First-principles data

Within GGA-PBE, FeMg3B8 (Cmmm) (+0.5% isotropic strain within the (001) plane) is found to have a volume per atom of 9.0 Å3/atom.
Within optB86b-vdW, hexagonal diamond Si (P63/mmc) (+3% isotropic strain within the (0001) plane) is found to have a volume per atom of 21.3 Å3/atom. In experiments on unstrained Si (Fd-3m), the volume is 20.02 Å³/atom (diffraction).
Sc2GaBi3 (P-6m2) (-2.25% biaxial strain in the (11-20) plane) was studied in GGA-PBE, where its volume per atom equals 28.6 Å3/atom.
ordered Sn0.75Ge0.25Se2 (P-3m1) was studied in MACE-MPA-0+D3(BJ) (machine-learned potential), where its volume per atom equals 24.8 Å3/atom.
Within GGA-PBEsol, WVO5 (Amm2) is found to have a volume per atom of 12.4 Å3/atom.
NiSi2 (Fm-3m) was studied in GGA-PBE, where its volume per atom equals 13.5 Å3/atom. Experimentally, it has a volume of 13.17 Å³/atom (diffraction).
Within GGA-PBEsol, PbSnSe2 (R-3m) (+2.4% uniaxial strain along [11-20]) is found to have a volume per atom of 28.0 Å3/atom.
Zn2SiO4 (I4/mmm) was studied in LDA, where its volume per atom equals 9.0 Å3/atom. Experiment gives Zn2SiO4 (R-3) a volume of 12.52 Å³/atom (diffraction).
MnFe3PdNi3 (P4mm) (+0.5% uniaxial strain along [110]) was studied in GGA-PBE, where its volume per atom equals 12.2 Å3/atom.
Within PET-OMat-S (machine-learned potential), gamma′-Ni3Al (Pm-3m) (at 8 GPa) is found to have a volume per atom of 10.8 Å3/atom.
Within MACE-MPA-0 (machine-learned potential), Pt2YSi2 (I4/mmm) is found to have a volume per atom of 17.3 Å3/atom.
Within GGA-PBEsol, SiAl2 (I4/mmm) is found to have a volume per atom of 15.4 Å3/atom.
NaSb (P4/mmm) was studied in PET-MAD-S 1.6 (machine-learned potential), where its volume per atom equals 25.7 Å3/atom. Experimentally, NaSb (P21/c) has a volume of 29.80 Å³/atom (diffraction).
Within PET-OMAD-S (machine-learned potential), Sc4AlGaN6 (P4/nmm) (+1.5% biaxial strain in the (100) plane) is found to have a volume per atom of 10.7 Å3/atom.
In2Ga3As5 (R3m) (+0.75% biaxial strain in the (0001) plane) was studied in GGA-PBEsol, where its volume per atom equals 25.1 Å3/atom.
TiO2(B) (C2/m) (+1.2% biaxial strain in the (010) plane) was studied in GFN1-xTB (tight binding), where its volume per atom equals 10.7 Å3/atom. In experiments on unstrained TiO2 (P42/mnm), the volume is 10.39 Å³/atom (300 K, diffraction).